According to DFT (PBE), a (1 0 0)-oriented surface of Sc5GaN6 (C2/m) (13.5 Å film) has an ionisation energy of 3.50 eV.
According to DFT (PBE), a (0 1 0)-oriented surface of Pb2ZrTiO6 (Amm2) (16.1 Å film) has an ionisation energy of 5.31 eV.
According to DFT (PBE), a slab model of the (100) surface of WO2 (about 10 Å thick, with Se for the outermost O) has an electron work function of 4.09 eV.
According to DFT (PBE), C49 HfSi2 (Cmcm) has an atomic volume of 16.4 Å3/atom. Experiment gives it a volume of 16.23 Å³/atom (diffraction).
At the DFT (PBEsol) level, a neutral Se interstitial in CuRh2Se4 (I41/amd) (28-atom cell) shows a DOS within ~0.4 eV of EF of 0.418 states/eV per atom.
According to DFT (PBE), the (10-11) surface of corundum-type Ti2O3 (R-3c) (8.3 Å film) has an electron work function of 3.35 eV. Experiment gives Ti2O3 (R-3c) a work function of 3.9 eV (single crystal, (10-12) face, UHV cleaved).
At the HSE06@PBE level, the (11-20) surface of GaAl2PAs2 (P3m1) (7.9 Å film) shows a CBM depth below vacuum of 3.97 eV.
At the DFT (PBE) level, Pt substituting for Pd in Fe3CoPdNi (Amm2) (16.7% Pt) shows a DOS within ~0.4 eV of EF of 0.926 states/eV per atom, a spin polarization around the Fermi energy of -54.33 %, a total spin magnetic moment of the cell of 63.9 μB and a highest spin moment of any atom of 2.856 μB.
At the DFT (PBE) level, Sn7Ge (P-43m) shows a vL (polycrystal) of 3.512 km/s, a transverse sound velocity vt of the polycrystalline aggregate of 1.991 km/s and a Debye characteristic temperature from elastic data of 201.3 K.
At the DFT (PBE) level, a (1 0 0)-oriented surface of orthorhombic PdSi (11.1 Å film) (remark: doubtful: it includes the strain energy of another functional's geometry) shows a surface energy per unit area of 1.49 J/m².
At the PBE+D4 level, a (1 1 0)-oriented surface of CsCl-type RbI (18.5 Å film) shows an ionisation energy of 4.94 eV. Measurements on RbI (Fm-3m) find an ionisation energy of 7.12 eV (photoelectric threshold).
According to DFT (r2SCAN), ZnS (Cm) has a computed largest energy gap near the Fermi level of 2.733 eV and a computed electronic gap between occupied and empty levels of 2.733 eV. Experiment gives ZnS (zinc blende, F-43m) a band gap of 3.68 eV (direct, bulk).
At the DFT (LDA) level, neutral antisite In on the Ga sublattice (site 5 of 5) in In3Ga5N8 (P3m1) (48-atom cell, from the pure elements) (remark: doubtful: it includes the strain energy of another functional's geometry) shows a defect formation enthalpy ΔHf of 0.94 eV.
At the DFT (r2SCAN) level, LiFeVO4 (Cmcm) (remark: doubtful) shows a DOS within ~0.4 eV of EF of 0.226 states/eV per atom and a spin polarization around the Fermi energy of -95.04 %.
At the DFT (PBE) level, silver subfluoride (Ag2F) shows a ΔEf of -0.70 eV atom⁻¹. In experiments on it, the formation enthalpy is -210.7 kJ/mol (anti-CdI2 type, 298 K).
According to DFT (PBEsol), a (11-20)-oriented surface of Hf2N2S (P63/mmc) (7.1 Å film) has a mean nearest-neighbor separation of 2.157 angstrom, a geometric slab thickness excluding atomic radii of 7.367 angstrom and a minimum nearest-neighbour distance of 2.029 angstrom.
According to DFT (LDA), HfTaC2 (R-3m) has a cell parameter a of 3.174 angstrom and a c-axis length of 15.61 angstrom.
According to DFT (r2SCAN), S substituting for N (site 1 of 2) in BN (P-6m2) (1 in 18) has a total spin magnetic moment of the cell of 1 μB and a highest spin moment of any atom of 0.121 μB.
According to DFT (LDA), an ultrathin sheet of Zr2Se3S (Cm) (2 layers) has a CBM depth below vacuum of 5.50 eV.
At the PBEsol+D3(BJ) level, Bi substituting for Te in AgAlTe2 (R-3m) (1 in 14) shows a DOS within ~0.4 eV of EF of 0.376 states/eV per atom.
According to rVV10, Ta3Mo2WN6 (P3) (remark: doubtful: it includes the strain energy of another functional's geometry) has a ΔEf of -0.72 eV atom⁻¹.
At the HSE06@PBE level, Si substituting for N (site 1 of 2) in AsPN2F4 (Cm) (1 in 6) (remark: doubtful) shows a computed largest energy gap near the Fermi level of 1.782 eV.
At the revPBE level, a (1 1 0)-oriented surface of periclase (MgO) (4.5 Å film) shows a computed minimum direct energy gap of 1.402 eV. Measurements on bulk MgO (magnesia, Fm-3m) find a band gap of 7.8 eV.
According to DFT (PBE), a (1 0 0)-oriented surface of MnAs (Pnma) (8.1 Å film) has a magnetic moment per atom of 1.35 μB/atom.
According to rev-vdW-DF2, an ultrathin sheet of AgAlCl4 (C2/m) (3 layers) has a CBM depth below vacuum of 3.77 eV.
According to DFT (r2SCAN), a (1 1 0)-oriented surface of HfZrO4 (I41/a) (5.3 Å film) (remark: doubtful: it includes the strain energy of another functional's geometry) has a surface energy per unit area of 1.85 J/m².
At the DFT (PBEsol) level, a neutral In monovacancy (site 2 of 2) in In2GaAlS6 (R3) (30-atom cell) shows an average outward relaxation of the first-neighbor shell around the defect of -0.096 angstrom and a max. displacement of host atoms of 0.281 angstrom.
According to DFT (PBE), CdZnTe2 (Pmn21) has a ΔEf of -0.44 eV atom⁻¹.
At the r2SCAN+rVV10 level, TaMoS2Se2 (P3m1) (under -1.5% of biaxial strain in the (0001) plane) shows a DOS within ~0.4 eV of EF of 0.339 states/eV per atom.
According to PET-MAD-S 1.6 (machine-learned potential), TiTaNb4N6 (P3m1) has a bulk modulus K of 252 GPa.
At the DFT (PBEsol) level, a slab model of the (001) surface of SnBi (about 10 Å thick, with Zn for the outermost Sn) shows an electron work function of 4.05 eV.
According to DFT (PBE), a neutral S-on-Pb antisite (site 2 of 6) in Pb6SSe3Te2 (Pm) (24-atom cell, from the pure elements) (remark: doubtful: it includes the strain energy of another functional's geometry) has a defect formation enthalpy ΔHf of 2.35 eV.